PtTe2 (space group P-3m1), +0.5% axial strain in the [11-20] direction by r²SCAN -> atomic volume 26 A^3/atom [lab value: unstrained PtTe2 (P-3m1): volume 24.43 Å³/atom (diffraction)]
AlPd2 (space group I4/mmm) by r²SCAN -> mean density of states in a window of roughly ±0.2 eV centred on EF 0.305 states/eV per atom, free-carrier plasma energy averaged over all directions 6.990 eV, intraband plasma frequency ωp (E ∥ ab) 6.836 eV, unscreened plasma frequency along c 7.289 eV, direction-averaged ρλ 9.874 10⁻¹⁶ Ω m², in-plane ρλ product 9.917 10⁻¹⁶ Ω m²
CaMgPtGe2 (space group I-4m2) by GGA-PBEsol -> atomic volume 19 A^3/atom
Ca2SrAs2 (space group P-3m1), -2.4% (0001) biaxial strain by r²SCAN -> lattice parameter a 4.695 Å, lattice parameter c 7.826 Å, density 3.530 g/cm³, mean nearest-neighbour distance 2.946 Å, shortest Ca–X distance (X in the first shell) 2.854 Å, distance from Ca to its farthest first-shell neighbor 3.124 Å
In2Co (space group I4/mcm) by HSE (remark: doubtful; without LO-TO splitting) -> highest Γ-point phonon frequency 237 cm^-1
ordered Mg0.75Hg0.25O (space group Cmmm) by r²SCAN -> atomic volume 11 A^3/atom
NiPt2W (space group Pmmm) by SOGGA (remark: without LO-TO splitting) -> highest Γ-point phonon frequency 224 cm^-1
MnFeO3 (space group R-3) by r²SCAN -> density 5.367 g/cm³, mean nearest-neighbour distance 1.932 Å, lattice parameter a 4.979 Å, lattice parameter c 13.73 Å, average distance from the Fe site to its 6 nearest neighbors 2.065 Å [lab value: MnFeO3 (bixbyite, Ia-3): density 5.032 g/cm³ (X-ray)]
Ni5PTe2 (space group I4/mmm) by vdW-DF-cx -> calculated Eg 0.0 eV
CsBeAs (space group P-6m2) by GGA-PBEsol -> reciprocal of the direction-averaged inverse hole effective mass 0.378 m0, Voigt–Reuss–Hill shear modulus 28.12 GPa, Hill-averaged Young's modulus 68.23 GPa, energy difference ΔE with respect to the C2/m phase 94.18 meV/atom, polycrystalline Poisson's ratio ν (Hill average) 0.213
BAl2N3 (space group Cc), -2% (100) biaxial strain by PET-MAD-S 1.6 (machine-learned potential) -> atomic volume 8 A^3/atom
ScGa2AlN4 (space group P-42m) by mBJ -> electron band mass 0.32 m0
V3S2Se4 (space group P-3m1) by rVV10 -> heat of formation -0.8 eV/atom
VTi3Si4 (space group Pmmm) by PET-OMat-S (machine-learned potential) -> atomic volume 14 A^3/atom
BiNbMg4N6 (space group Cm) by r²SCAN (remark: doubtful: two programs disagree under PBEsol) -> n_avg (long-wavelength limit, mean over directions) 2.390
Zn2CdCaS4 (space group Amm2) by r²SCAN -> heat of formation -1.2 eV/atom